First-principles data

trigonal K3ClBr2 (space group P-3m1, No. 164), at 1.5 GPa; optB88-vdW; volume per atom 31.7 Å3/atom
orthorhombic TaV2C2 (space group Immm, No. 71); LDA; volume per atom 11.0 Å3/atom
cubic FeNi2Ge (space group Fm-3m, No. 225); LDA; volume per atom 11.0 Å3/atom
tetragonal MgGa2Se4 (space group P-42m, No. 111); LDA; volume per atom 24.1 Å3/atom
Pt2AlGaGe2 (space group P-4m2); AM05; volume per atom 17.4 Å3/atom
monoclinic RuGe2 (space group C2/m, No. 12), +0.5% uniaxial strain along [100]; r²SCAN+rVV10; volume per atom 15.5 Å3/atom
Cd2SnO4 (space group Pbam); PBEsol; volume per atom 12.6 Å3/atom; vs experimental value: volume = 12.51 Å³/atom (diffraction)
wulfenite (PbMoO4), at 3 GPa; AM05; volume per atom 14.2 Å3/atom; vs experimental value: PbMoO4 (I41/a) at ambient pressure: volume = 14.88 Å³/atom (diffraction)